DFT results

Crystal	Space group	System	lab value	Functional	Remark	Result
Ti$_6$AlSiC$_4$	P$\bar{6}$m2, hexagonal	at a pressure of 8 GPa	-	revPBE	-	density of states within about 0.4 eV of the Fermi level 0.302 states/eV per atom
Ga-Al compound GaAl$_2$	I4/mmm, tetragonal	-	-	SCAN	doubtful: the k-mesh, or the interpolation on it, may be too coarse	density of states within about 0.2 eV of the Fermi level 0.331 states/eV per atom; mean Fermi velocity 13.79 10⁵ m/s
cubic BaCl2	Fm-3m	-	-	B3PW91	-	theoretical band gap 7.31 eV
LaBiIn2O6	R32	-	-	MACE-MPA-0 (machine-learned potential)	-	formation energy -2.04 eV/atom
NaLiSiH$_6$	F$\bar{4}$3m, cubic	+1% uniaxial deformation along [111]	-	r2SCAN	-	theoretical smallest direct gap 2.496 eV
InNbO$_4$ (indium orthoniobate)	Cmmm, orthorhombic	biaxially strained by -1% in the (001) plane	unstrained InNbO4 (P2/c): volume 11.96 Å³/atom (diffraction)	LDA	-	volume 12.0 Å³/atom
WC-type niobium(III) nitride	-	-	-	WC	doubtful: it includes the strain energy of another functional's geometry	energy relative to the P63/mmc structure -21.08 meV/atom
Mo$_2$Se$_3$Te	P3m1, trigonal	+1% uniaxial deformation along [11$\bar{2}$0]	-	SevenNet-0+D3(BJ) (machine-learned potential)	-	energy relative to the unstrained cell 0.565 meV/atom; uniaxial stress, positive in tension 0.856 GPa
In$_2$GaAlSe$_6$ (indium gallium aluminum selenide)	Cm, monoclinic	-	-	PBE	doubtful: it includes the strain energy of another functional's geometry	formation energy -0.60 eV/atom
NaLiMn$_2$O$_4$ (sodium lithium manganese oxide)	P2/m, monoclinic	-	-	MACE-MPA-0 (machine-learned potential)	-	volume 10.7 Å³/atom
Mo2SSeTe2	#156	-	-	TPSS	doubtful: it includes the strain energy of another functional's geometry	formation energy -0.47 eV/atom
Nb-Al compound NbAl$_2$	Fddd, orthorhombic	-	-	MACE-MPA-0 (machine-learned potential)	-	formation energy -0.27 eV/atom
PtCo$_3$Si$_4$ (platinum cobalt silicide)	Pm, monoclinic	-	-	PBE	-	formation energy -0.58 eV/atom
HfSiO$_4$ (hafnium(IV) silicate)	F$\bar{4}$3m, cubic	biaxially strained by +1% in the (001) plane	unstrained HfSiO4 (phase not stated): electronic permittivity 3.8	PBE	-	lowest optical phonon at the zone centre (negative if imaginary) 65.13 cm⁻¹; mean electronic relative permittivity 2.235
Al$_4$P$_3$N	P$\bar{4}$3m, cubic	-	-	LDA	-	hole mass (harmonic mean over directions) 0.391 m_e
SrMoO2S	P4/mmm	-	-	r2SCAN	-	density of states within about 0.2 eV of the Fermi level 0.480 states/eV per atom